Calculations on hexagonal dipotassium ditelluride (KTe) (P6₃/mmc, #194) with r2SCAN+rVV10 yield an average volume per atom of 41 Å^3/atom. In the lab, it shows a volume of 42.70 Å³/atom (diffraction).
With r²SCAN, we obtain for a trigonal Pt₂Ag(112̄0) slab (P3̄m1, #164) (12.4 Å thin film) an E_surf of 1.8 J/m2.
With GGA-PBEsol, we obtain for W3Ag (Immm) an electronic DOS in a window of about ±0.2 eV centered on the Fermi energy of 0.654 states/eV per atom, an average electron speed at the Fermi level of 4.140 10⁵ m/s, a G_Hill of 90.41 GPa, an E_VRH of 243.5 GPa, a νH of 0.346 and a polycrystalline longitudinal sound velocity of 4.734 km/s.
Calculations on a tetragonal WRu₃(100) slab (I4/mmm, #139) (9.5 Å thin film) with r²SCAN yield an E_surf of 3.3 J/m2.
With r²SCAN, we obtain for monoclinic GaAl₅As₄Sb₂ (P2, #3) an a of 5.843 Å, a cell length b of 5.845 Å, a c-axis lattice parameter of 9.224 Å and an angle β between the conventional lattice vectors a and c of 108.5 °.
Calculations on a hexagonal TiVInC(112̄0) slab (P6₃mc, #186) (7.6 Å thin film) with r2SCAN+rVV10 yield an electronic DOS in a window of about ±0.2 eV centered on the Fermi energy of 0.615 states/eV per atom.
Calculations on a neutral Pt monovacancy (site 3 of 4) in monoclinic ZrTi₃Pt₄Si₄ (Pm, #6) (supercell size: 24 atoms, reference: pure elements) with rMS-RPBEl (remark: doubtful: it includes the strain energy of another functional's geometry) yield a formation energy E_f of 3.2 eV.
Calculations on a tetragonal Ti₃Sn(100) slab (I4/mmm, #139) (8.0 Å thin film) with r2SCAN+D3(BJ) yield an electronic DOS in a window of about ±0.2 eV centered on the Fermi energy of 1.024 states/eV per atom.
With r²SCAN, we obtain for a Ga-for-Ge substitution (next to 4 Ir and 5 Ni) in orthorhombic IrNi₃Ge₂ (Pmc2₁, #26) (substituted fraction x = 1/8) an electronic DOS in a window of about ±0.4 eV centered on the Fermi energy of 0.458 states/eV per atom.
Calculations on neutral antisite vanadium on the W sublattice in orthorhombic W₂VSnS₈ (Imm2, #44) (24-atom supercell) with r2SCAN+rVV10 yield an electronic DOS in a window of about ±0.4 eV centered on the Fermi energy of 0.318 states/eV per atom, a spin polarization ratio near the Fermi energy of 23.70 %, a M_tot per cell of 2.455 Bohr magnetons and a highest spin magnetic moment among all atomic sites of 1.221 Bohr magnetons.
With GGA-PBEsol, we obtain for Ag substituting for Pd in Pd6Cu2B (Fm-3m) (1 in 24) (remark: doubtful) a ΔE_sub of 0.4 eV.
Calculations on rhombohedral CdZn₃Se₂Te₂ (R3m, #160) with GGA-PBEsol yield an average volume per atom of 27 Å^3/atom.
With r²SCAN, we obtain for tetragonal In₂GaAlTe₄ (I4̄2m, #121) a ΔEf of -0.4 eV atom⁻¹.
Calculations on a hexagonal InSn₃(112̄0) slab (P6̄m2, #187) (9.9 Å thin film) with GGA-PBEsol yield a vacuum work function of 4.0 eV.
With GGA-PBEsol, we obtain for In substituting for Ta in Ta2O5 (Pmmn) (12.5% In) (remark: doubtful: the moment doesn't fit the electron count, so bands are partly filled on this k-mesh) a M_tot per cell of 0.720 Bohr magnetons and a highest spin magnetic moment among all atomic sites of 0.119 Bohr magnetons.
Calculations on a monoclinic Sn₅HgSe₆(010) slab (C2/m, #12) (6.3 Å thin film) with GGA-PBEsol yield an electronic DOS in a window of about ±0.2 eV centered on the Fermi energy of 0.296 states/eV per atom.
With GGA-PBEsol, we obtain for tetragonal Sc₄O₅ (I4/m, #87) an electronic DOS in a window of about ±0.2 eV centered on the Fermi energy of 0.303 states/eV per atom, a G_Hill of 104.1 GPa, an E_VRH of 259.6 GPa, a second-order elastic constant C11 of 324.3 GPa, a second-order elastic constant C12 of 82.74 GPa and a second-order elastic constant C13 of 88.63 GPa.
Calculations on orthorhombic HfIrAl₂ (Cmcm, #63) with HSE06 yield a calculated bandgap of 0.0 eV.
With HSE06, we obtain for a Br-for-O substitution in cubic ruthenia (RuO₂) (Pa3̄, #205) (substituted fraction x = 1/16) an electronic DOS in a window of about ±0.4 eV centered on the Fermi energy of 0.250 states/eV per atom.
With GGA-PBEsol, we obtain for hexagonal GdCuIn (P6̄2m, #189) a K0 of 82 GPa.
With GGA-PBEsol, we obtain for P substituting for O in La2OS2 (Ibam) (1 in 6) a ΔE_sub of 6.5 eV.
With PET-OMat-S (machine-learned potential), we obtain for trigonal Sc₃Ru₂Ir (P3̄m1, #164) (remark: without LO-TO splitting) a highest-frequency Γ mode without LO–TO splitting of 260 cm-1.
Calculations on Fe substituting for V (site 3 of 5) in V11Ru (C2/m) (1 in 22) with HSE06 (remark: doubtful: this method may have relaxed the cell to another structure than the given one) yield a ΔE_sub of 0.4 eV.
Calculations on orthorhombic W₂CoNi₂Si₄ (Imm2, #44) with PET-OMat-S (machine-learned potential) yield a G_Hill of 54.48 GPa, an E_VRH of 148.5 GPa, a νH of 0.363, a polycrystalline longitudinal sound velocity of 5.452 km/s, a polycrystalline transverse sound velocity of 2.531 km/s and a Debye temperature from elastic constants of 350.1 K.